Calculated properties

At the r2SCAN+D3(BJ) level, C8H6O4 in P-1 (P = 1 GPa) shows a calculated E_g^dir of 2.864 eV.
According to SevenNet-0 (machine-learned potential), Li3BiO4 in I4/mmm has a softest optical mode frequency at q = 0 (negative if unstable) of -128.8 cm-1.
According to DFT-r2SCAN, Zr3Co2Ga3 in P-62m has a mass density of 7.496 g cm⁻³, a nearest-neighbor distance averaged over all atoms of 2.645 angstrom, a lattice parameter a of 6.827 angstrom, a lattice parameter c of 3.297 angstrom and an average Zr-site bond length (12 nearest neighbors) of 2.899 angstrom.
According to DFT-PBEsol, ordered Hf0.5Zr0.5B in P4/mmm has a bulk modulus B_0 of 176 GPa.
At the PBEsol+DMFT level, SrPb3V2O8 in Amm2 (in the Ba3SrV2O8 lattice) shows a highest long-lived on-site d-electron moment in the paramagnetic (PM) phase of 0.999 μ_B and a highest instantaneous on-site magnetic moment of the d electrons of 1.603 μ_B.
At the MACE-MPA-0 (machine-learned potential) level, La2Rh4CoBi3 in P-4m2 shows a volume per atom of 22.2 Å^3/atom.
At the DFT-PBEsol level, Sc8Fe3RuPd4 in I4/mmm (P = 12 GPa) shows a calculated VBM–CBM gap of 0.00 eV.
At the OFR2 level, MnAu9Pt2 in P4/mmm shows a near-Fermi-level density of states (DOS, window half-width ≈ 0.4 eV) of 0.392 states/eV per atom, a spin polarisation of the electronic states near the Fermi level of -12.38 % and a largest atomic spin magnetic moment of 4.133 μ_B.
At the DFT-HSE06 level, Fe6InSb in P4/mmm ((001)-plane biaxial strain: +3.6%) shows a near-Fermi-level density of states (DOS, window half-width ≈ 0.2 eV) of 0.471 states/eV per atom, a spin polarisation of the electronic states near the Fermi level of -55.03 % and a largest atomic spin magnetic moment of 3.192 μ_B.
At the DFT-HSE06 level, Mg4IrPtIn2 in P-6m2 (remark: without LO-TO splitting) shows a top zone-centre optical mode of 300 cm-1.
According to SevenNet-l3i5 (machine-learned potential), Ta6S in P-1 has a volume per atom of 17.7 Å^3/atom. In experiments on Ta6S (P-1), the volume is 17.26 Å³/atom (diffraction).
According to PET-OMAD-S (machine-learned potential), Y3GaO6 in Cmc21 (at 10 GPa) has a volume per atom of 12.3 Å^3/atom.